DFT (PBEsol) run on VTiGe₂Si₂(110) in F222, film thickness 8.2 Å finished: electron work function = 4.18 eV
DFT (r2SCAN) run on GeBi₂Te₄ in R3m, two-dimensional structure, layer number N = 1 (remark: doubtful) finished: EA = 4.11 eV
DFT-LDA run on NbTiO₄(100) in I4̄m2, film thickness 7.8 Å (remark: doubtful: it includes the strain energy of another functional's geometry) finished: specific surface energy = 0.92 J/m^2
DFT (PBEsol) run on La2Ru6SiGe3 in P-6m2 finished: cell volume per atom = 17.0 Å3/atom
PET-OMat-S (machine-learned potential) run on Fe2PtNi9 in P-3m1 finished: isotropic shear modulus μ (Hill approximation) = 90.30 GPa, Young's modulus (Voigt–Reuss–Hill average) = 232.9 GPa, single-crystal elastic constant C11 = 332.3 GPa, single-crystal elastic constant C12 = 121.2 GPa, single-crystal elastic constant C13 = 100.5 GPa, single-crystal elastic constant C33 = 349.7 GPa
DFT (PBE) run on HfTiMo2Si4 in Pmm2, Ge substituting for Si (next to 2 Hf, 3 Mo, 6 Si and 1 Ti), 12.5% Ge finished: density of states within about 0.4 eV of the Fermi energy = 0.609 states/eV per atom
DFT (PBEsol) run on RbO3Cl in R3m, (11-20) surface, 12.1 Å film finished: calculated direct band gap = 4.702 eV
rev-vdW-DF2 run on MoZrSe₂Te₂ in Pm, two-dimensional structure, layer count 2 finished: electron work function = 5.01 eV
DFT (PBE) run on Nb₂TaHfN₄ in P3m1, O-on-N substitution (O_N) (next to 3 Hf and 3 Nb), substituted fraction x = 1/16 finished: density of states within about 0.4 eV of the Fermi energy = 0.249 states/eV per atom
EAM (force field) run on CoCuAl3 in P3m1 finished: single-crystal elastic constant C44 = 21.22 GPa, ν_VRH = 0.416, longitudinal acoustic velocity (polycrystalline average) = 5.077 km s⁻¹, polycrystalline transverse sound velocity = 1.920 km s⁻¹, Debye temperature from elastic constants = 258.8 K
DFT-LDA run on MoSeTe in P6₃mc, two-dimensional structure, layer count 2 finished: calculated band-gap energy = 0.70 eV
DFT (r2SCAN) run on cubic silver oxide(111), film thickness 10.9 Å finished: IP = 5.09 eV
DFT (r2SCAN) run on defect chalcopyrite zinc indium selenide finished: cell volume per atom = 27.5 Å3/atom [experiment: volume 26.60 Å³/atom (diffraction)]
DFT (PBE) run on AlBN2 in R3m, neutral N vacancy (next to 1 Al and 3 B), 28-atom cell, from the pure elements finished: formation energy E_f = 3.87 eV
DFT (PBE) run on AgCo in P6̄m2 finished: density of states within about 0.2 eV of the Fermi energy = 1.092 states/eV per atom, mean Fermi velocity ⟨v_F⟩ = 3.158 10⁵ m/s, spin polarisation in the vicinity of the Fermi level = -72.96 %, largest local spin magnetic moment μ_spin = 1.805 Bohr magnetons
SevenNet-l3i5+D3(BJ) (machine-learned potential) run on tetragonal zirconia(100), film thickness 5.4 Å finished: specific surface energy = 1.90 J/m^2 [experiment: ZrO2 (tetragonal, P42/nmc): mean surface energy 0.9 J/m² (powder, nanostructure, surface enthalpy, nanocrystalline, area from XRD crystallite size, oxide melt solution calorimetry)]